Simulation summary

[DFT-r2SCAN] ordered In0.5Ga1.5Se3 [#1] (remark: without LO-TO splitting): top zone-centre optical mode = 284 1/cm
[DFT-r2SCAN] Be2RbF5 [#150] (remark: without LO-TO splitting): top zone-centre optical mode = 976 1/cm
[r2SCAN+rVV10] Pt2LiS3 [#186] (remark: without LO-TO splitting): top zone-centre optical mode = 362 1/cm
[DFT-r2SCAN] KIr(SO4)2 [C2/m] (remark: without LO-TO splitting): top zone-centre optical mode = 1287 1/cm
[r2SCAN+rVV10] Mg2PbF6 [#162] (remark: without LO-TO splitting): top zone-centre optical mode = 472 1/cm
[DFT-r2SCAN] BaCsF3 [#161] (remark: without LO-TO splitting): top zone-centre optical mode = 377 1/cm
[r2SCAN+D4] AlSeBr [#31] (remark: without LO-TO splitting): top zone-centre optical mode = 449 1/cm
[r2SCAN+D4] As2Te3O11 [#2] (remark: without LO-TO splitting): top zone-centre optical mode = 865 1/cm
[r2SCAN+rVV10] HfSe2I2 [#12] (remark: without LO-TO splitting): top zone-centre optical mode = 315 1/cm
[r2SCAN+rVV10] PdSi3P4 [#121] (remark: without LO-TO splitting): top zone-centre optical mode = 505 1/cm
[DFT-r2SCAN] ScNa3Br6 [#14] (remark: without LO-TO splitting): top zone-centre optical mode = 258 1/cm
[DFT-r2SCAN] Sc11La13O36 [#2] (remark: without LO-TO splitting): top zone-centre optical mode = 665 1/cm
[DFT-r2SCAN] RhAs2 [P21/c] (remark: without LO-TO splitting): top zone-centre optical mode = 296 1/cm
[r2SCAN+D4] ZrCl4 [Cmmm] (remark: without LO-TO splitting): top zone-centre optical mode = 374 1/cm
[r2SCAN+rVV10] Pb2TlSbTe4 [#65] (remark: without LO-TO splitting): top zone-centre optical mode = 119 1/cm
[r2SCAN+rVV10] PbNiC4N4 [#13] (remark: without LO-TO splitting): top zone-centre optical mode = 2217 1/cm
[DFT-r2SCAN] ordered Ge0.25Si0.75O2 [#5] (remark: without LO-TO splitting): top zone-centre optical mode = 1182 1/cm
[DFT-r2SCAN] TiGeO4 [#47] (remark: without LO-TO splitting): top zone-centre optical mode = 847 1/cm
[DFT-r2SCAN] β-plumbous oxide [#57] (remark: without LO-TO splitting): top zone-centre optical mode = 451 1/cm
[r2SCAN+rVV10] Ti9Zr5S28 [#10] (remark: without LO-TO splitting): top zone-centre optical mode = 371 1/cm
[DFT-r2SCAN] NdTiNbO6 [P212121] (remark: without LO-TO splitting): top zone-centre optical mode = 857 1/cm
[DFT-r2SCAN] HfRbF5 [#19] (remark: without LO-TO splitting): top zone-centre optical mode = 625 1/cm
[DFT-HSE06] rhombohedral perovskite cesium trichlorogermanate (remark: without LO-TO splitting): top zone-centre optical mode = 258 1/cm [measured: highest zone-centre phonon = 237 cm⁻¹ (powder, unpolarised Raman)]
[r2SCAN+rVV10] ordered Sr0.5Ca0.5I0.5Cl1.5 [#4] (remark: without LO-TO splitting): top zone-centre optical mode = 240 1/cm
[DFT-r2SCAN] V2BiSmO8 [#214] (remark: without LO-TO splitting): top zone-centre optical mode = 938 1/cm
[DFT-HSE06] BeNa2SiO4 [#82] (remark: without LO-TO splitting): top zone-centre optical mode = 923 1/cm
[DFT-r2SCAN] Mo4WAs2Se8 [#44] (remark: without LO-TO splitting): top zone-centre optical mode = 347 1/cm
[r2SCAN+rVV10] calcium tantalum oxynitride (CaTaO2N) [#19] (remark: without LO-TO splitting): top zone-centre optical mode = 975 1/cm
[DFT-r2SCAN] ErSc3O6 [R3] (remark: without LO-TO splitting): top zone-centre optical mode = 647 1/cm
[DFT-r2SCAN] La2Si6O15 [#176] (remark: without LO-TO splitting): top zone-centre optical mode = 1184 1/cm
[r2SCAN+rVV10] ThPb2Se4 [#122] (remark: without LO-TO splitting): top zone-centre optical mode = 177 1/cm
[r2SCAN+rVV10] Sn2HgBr6 [#12] (remark: without LO-TO splitting): top zone-centre optical mode = 162 1/cm